How well do first-principles methods describe CeAsSe (Pnma)?

Volume: calculated: DFT (r2SCAN) 24.99 Å³/atom | measured: 24.82 Å³/atom (295 K, diffraction)